Computed values

compound & space group & system & method & remark & result & measured \\
\hline
In$_2$Ga$_3$P$_3$Te$_3$ & Pmm2 & - & DFT-PBEsol & - & Θ$_D$ (elastic) 249.0 K & - \\
Y$_2$In$_2$GaN$_5$ & R$\bar{3}$m & -0.75% (10$\bar{1}$0) biaxial strain & DFT (r2SCAN) & - & strain energy per atom 1.277 meV/atom; average in-plane stress (tensile positive) -2.218 GPa & - \\
Ag$_2$MnSiS$_3$Se & Cm & - & hybrid DFT (HSE06) & - & average volume per atom 23 Å³ per atom & - \\
HfRuSi & Pnma & - & PET-OMAD-S (machine-learned potential) & - & average volume per atom 15 Å³ per atom & - \\
Si$_3$C & P$\bar{3}$m1 & +3% axial strain in the [11$\bar{2}$0] direction & MEAM (force field) & - & average volume per atom 15 Å³ per atom & - \\
MgZnGa$_4$O$_8$ & R3m & - & DD-r²SCANH & - & calculated minimum vertical band gap 5.321 eV & Zn0.5Mg0.5Ga2O4 (alloy, spinel, Fd-3m): optical gap 4.75 eV (single crystal, pseudo-direct, optical absorption) \\
HfPtO$_4$ & I4$_1$md & - & hybrid DFT (HSE06) & - & E$_{form}$ -2.0 eV per atom & - \\
InGa$_2$P$_2$As & I$\bar{4}$m2 & - & DFT (r2SCAN) & - & frequency of the lowest Γ-point optical mode (negative values denote imaginary frequencies) 72.56 cm-1; average κ$_L$ at 300 K 35.85 W/mK; phonon thermal conductivity κ$_{ph}$ in the plane normal to c at 300 K 39.28 W/mK; κ$_l$,avg (300 K, no isotope scattering) 36.62 W/mK & - \\
Ag$_4$Cd$_2$InGa & Cmmm & - & DFT (LDA) & - & density of electronic states g(E) within roughly 0.2 eV on either side of the Fermi level 0.277 states/eV per atom & - \\
Ti$_4$CuGaN$_2$ & P$\bar{6}$m2 & - & PBEsol+DMFT & - & maximum long-time d-shell magnetic moment in the paramagnetic phase 0.097 Bohr magnetons; maximum short-time (τ = 0) d-shell moment 1.550 Bohr magnetons; quasiparticle mass renormalisation 1.161 & - \\
CrNi5 & Cmmm & - & r²SCAN+rVV10 & - & average volume per atom 11 Å³ per atom & - \\
Pt$_2$Cu$_3$Al$_3$ & P$\bar{6}$2m & in the Ni$_2$Cu$_3$Al$_3$ lattice & optB88-vdW & - & density of electronic states g(E) within roughly 0.2 eV on either side of the Fermi level 0.255 states/eV per atom & - \\
TaTiGeSi$_3$ & C2 & - & DFT (r2SCAN) & - & average volume per atom 15 Å³ per atom & - \\
ZrPtSi & Pnma & - & PET-OMAD-S (machine-learned potential) & - & average volume per atom 16 Å³ per atom & volume 16.17 Å³/atom (295 K, diffraction) \\
Pb$_3$Sn$_2$SeTe$_4$ & R$\bar{3}$m & - & DFT-PBEsol & without LO-TO splitting & highest-frequency Γ mode without LO–TO splitting 135 cm-1 & - \\
Pd & Fm-3m & +1.5% biaxial strain in the (111) plane, other dimensions held & DFT (r2SCAN) & - & ρλ figure of merit for basal-plane transport 4.785 10⁻¹⁶ Ω m²; ρλ figure of merit for c-axis transport 4.191 10⁻¹⁶ Ω m²; strain energy per atom 8.230 meV/atom; average in-plane stress (tensile positive) 5.518 GPa & - \\
Ca2V2O7 & C2/m & - & DFT-PBEsol & - & orientationally averaged refractive index in the long-wavelength limit 1.944 & - \\
CoPt$_7$Ge$_2$ & Cm & - & DFT-PBEsol & without LO-TO splitting & highest-frequency Γ mode without LO–TO splitting 271 cm-1 & - \\
CaMoAsO6 & P312 & - & PET-OMat-S (machine-learned potential) & without LO-TO splitting & highest-frequency Γ mode without LO–TO splitting 721 cm-1 & - \\
Li$_2$InAsS$_4$ & I$\bar{4}$2m & - & DFT (r2SCAN) & - & calculated minimum vertical band gap 1.224 eV & - \\
Ta2CrIr & P4/mmm & - & DFT (r2SCAN) & - & length of lattice vector a 3.135 Å; cell parameter along the c axis 6.247 Å; density ρ 16.39 g/cm3; average nearest-neighbor distance 2.687 Å; shortest Ta–neighbor distance in the first coordination shell 2.661 Å; longest Ta bond length in the first coordination shell 3.302 Å & - \\
Ti$_4$TaCo$_3$ & P4/mmm & - & DFT-PBEsol & - & density of electronic states g(E) within roughly 0.2 eV on either side of the Fermi level 1.016 states/eV per atom; G$_{VRH}$ 56.82 GPa; VRH-averaged elastic modulus E 154.6 GPa; C$_{11}$ 261.7 GPa; C$_{12}$ 153.2 GPa; C$_{13}$ 151.6 GPa & - \\
Nb3W & Fm-3m & - & PET-MAD-S 1.6 (machine-learned potential) & - & E$_{form}$ 0.0 eV per atom & - \\
Hf$_2$Pb & I4/mcm & - & DFT-PBEsol & - & average volume per atom 23 Å³ per atom & - \\
RuGeSi & P$\bar{6}$2m & - & PET-OMat-S (machine-learned potential) & doubtful: the cell is unstable against strain in DFT & bulk modulus 142 GPa & - \\
Nb3Mo3NiAl & Pmm2 & - & DFT-PBEsol & without LO-TO splitting & highest-frequency Γ mode without LO–TO splitting 349 cm-1 & - \\
Hf$_2$MoAu & P4/mmm & - & DFT (LDA) & - & frequency of the lowest Γ-point optical mode (negative values denote imaginary frequencies) 85.19 cm-1 & - \\
LaY2NC2 & P-3m1 & - & MACE-MPA-0 (machine-learned potential) & - & G$_{VRH}$ 42.46 GPa; VRH-averaged elastic modulus E 112.1 GPa; C$_{11}$ 165.2 GPa; C$_{12}$ 62.00 GPa; C$_{13}$ 72.34 GPa; C$_{33}$ 195.2 GPa & - \\
GaIn$_4$As$_3$P$_2$ & R3m & under 2 GPa & GFN1-xTB (tight binding) & without LO-TO splitting & highest-frequency Γ mode without LO–TO splitting 361 cm-1 & - \\
Zn$_4$SiGeO$_8$ & F$\bar{4}$3m & - & DFT-PBEsol & - & electron band mass 0.26 m_0 & - \\
Ba2NaIn & Fm-3m & - & hybrid DFT (HSE06) & - & average volume per atom 42 Å³ per atom & - \\
HfZr$_2$RuN$_4$ & I4/mmm & - & DFT (r2SCAN) & - & calculated band-gap energy 0.0 eV & - \\